DFT results

crystal & symmetry & case & theory & remark & result & measured \\
\hline
H4FeO2Cl2 & C2/m & - & DFT-r2SCAN & - & magnetic moment 0.4 μB per atom & saturation moment per atom 0.4722 μB (in a saturating field, 4 K, static-field magnetization) \\
Mg2GaN & R-3m & - & DFT (LDA) & - & density of states within about 0.2 eV of the Fermi level 0.275 states/eV per atom; mean Fermi velocity 5.881 10⁵ m/s; shear modulus (Hill average) 37.35 GPa; Young's modulus (Hill average) 95.24 GPa; elastic constant C11 179.3 GPa; elastic constant C12 48.71 GPa & - \\
beta-acetonitrile (MeCN) & - & at 3 GPa & PBEsol+D3 & - & hole mass (harmonic mean over directions) 1.505 m_e & - \\
RuAl2 & I4/mmm & +2% uniaxial strain along [110] & DFT-PBEsol & - & reflectance at 589 nm 44.58 %; refractive index at 589 nm 4.840; extinction coefficient at 589 nm 0.908; refractive index at 193 nm 2.107; extinction coefficient at 193 nm 2.952 & - \\
PtS2O8 & C2/m & - & DD-PBE0 & - & onset of strong absorption (10 per μm) 4.902 eV; reflectance at 589 nm 9.717 %; refractive index at 589 nm 1.906; extinction coefficient at 589 nm 0.000; refractive index at 193 nm 1.953; extinction coefficient at 193 nm 1.477 & - \\
CaIn2BaCl6 & R3 & on the lattice of CaIn2PbCl6 & r2SCAN0 & - & computed band gap 5.3 eV & - \\
TiRu2Al5 & Pmmm & - & DFT-r2SCAN & - & density 5.593 g/cm³; mean distance to the nearest neighbour 2.630 Å; lattice constant a 4.260 Å; lattice constant b 4.306 Å; lattice constant c 6.230 Å; mean distance from the Ru site to its 12 nearest neighbours 2.775 Å & - \\
LiLuNiGe & F-43m & on the lattice of LiLuNiSi & EV93 & - & magnetic moment 0.0 μB per atom & - \\
Ba3ScAlO6 & I4mm & - & SevenNet-l3i5 (machine-learned potential) & - & volume 16 Å³ per atom & - \\
Ba2La2Cu2Se3S3 & Pm & - & SCAN & - & computed smallest direct gap 1.069 eV & - \\
trirutile lithium hexafluorotitanate & - & - & G0W0+BSE & - & binding energy of the lowest direct exciton 3.122 eV; energy of the lowest bright exciton 6.262 eV; refractive index at 589 nm with excitons 1.551 & - \\
SrHOCl & P63mc & +2.25% biaxial strain in the (11-20) plane & MS-PBEl & - & volume 20 Å³ per atom & - \\
FeMgSe & P-3m1 & - & r2SCAN+D3(BJ) & - & volume 21 Å³ per atom & - \\
BaMnAs & P4/nmm & at 4.5 GPa & DFT-HSE06 & doubtful: it relaxed to a cell whose proportions differ from the given one's by over 8% & elastic constant C13 28.36 GPa; elastic constant C33 63.25 GPa; elastic constant C44 1.28 GPa; largest spin moment on one atom 4.327 μB; Poisson's ratio (Hill average) 0.369 & - \\
B5P2Bi2Sb & R3m & -3.6% biaxial strain in the (11-20) plane & DFT-r2SCAN & - & lattice constant c 42.54 Å; density 7.030 g/cm³; mean distance to the nearest neighbour 2.042 Å; shortest distance from Bi to its first shell of neighbours 2.218 Å; longest distance from Bi to its first shell of neighbours 2.310 Å; strain normal to the (11-20) plane 1.736 % & - \\
SnSiP2 & I-42d & - & r2SCAN+D3(BJ) & doubtful: it includes the strain energy of another functional's geometry & formation energy 0.0 eV per atom & - \\
IrCo5 & P-62m & - & DFT-r2SCAN & - & density of states within about 0.2 eV of the Fermi level 0.751 states/eV per atom; spin polarisation near the Fermi level -65.19 %; largest spin moment on one atom 1.925 μB & - \\
Mg2SnSiN4 & I-4 & - & DFT-HSE06 & - & density 4.312 g/cm³; mean distance to the nearest neighbour 1.878 Å & - \\
HgSnS & Cmcm & at 1 GPa & DFT-HSE06 & - & density of states within about 0.2 eV of the Fermi level 0.077 states/eV per atom & - \\
C5H5Br2N & Pca21 & at 4.5 GPa & DD-RSH-CAM & - & computed band gap 4.4 eV & - \\
C9H9ClN2O2 & P-1 & - & HSE06+D3(BJ) & - & computed smallest direct gap 3.581 eV; hole mass (harmonic mean over directions) 3.019 m_e & - \\
SrAg2GeS4 & Pmn21 & +3% biaxial strain in the (100) plane & PET-OMat-S+D3(BJ) (machine-learned potential) & doubtful: it relaxed to a cell whose proportions differ from the given one's by over 8% & energy relative to the unstrained cell 3.947 meV/atom; mean in-plane stress, positive in tension 0.787 GPa & - \\
Ta3B2 & P4/mbm & -4.5% biaxial strain in the (110) plane, other dimensions held & DFT-r2SCAN & - & density of states within about 0.2 eV of the Fermi level 0.236 states/eV per atom; energy relative to the unstrained cell 116.2 meV/atom; mean in-plane stress, positive in tension -36.42 GPa & - \\
SnIn2Se2Te2 & I-4m2 & - & vdW-DF-cx & - & volume 29 Å³ per atom & - \\
simple cubic arsenic & - & - & DFT-r2SCAN & - & bulk modulus 84 GPa & As (R-3m): bulk modulus 41.2 GPa (single crystal, single-crystal X-ray diffraction in helium at room temperature) \\
CoNi4Si10 & C2/m & -2% uniaxial strain along [001] & DFT-r2SCAN & - & volume 13 Å³ per atom & - \\
Al3PAs2 & I-4m2 & - & GW (G0W0@r2SCAN) & - & computed band gap 2.3 eV & - \\
La2Cu2O5 & P42/m & - & MACE-MPA-0 (machine-learned potential) & - & volume 14 Å³ per atom & La2Cu2O5 (Pbam): volume 12.52 Å³/atom (296 K, diffraction) \\
Pt3PdGe4 & Pm & on the lattice of Pt3NiGe4 & DFT-PBEsol & - & elastic Debye temperature 308.2 K & - \\
stannite Cu2HgSiTe4 & - & at 2 GPa & DFT-HSE06 & - & change in volume -3.493 % & - \\
magnesium orthosilicate & P-3m1 & -2.4% biaxial strain in the (0001) plane & DFT-HSE06 & - & computed band gap 6.9 eV & unstrained Mg2SiO4 (forsterite, Pnma): band gap 8.7 eV (300 K, normal-incidence specular reflectance) \\
Hf4InC2Bi & P-6m2 & - & DFT (LDA) & - & density of states within about 0.2 eV of the Fermi level 0.289 states/eV per atom & - \\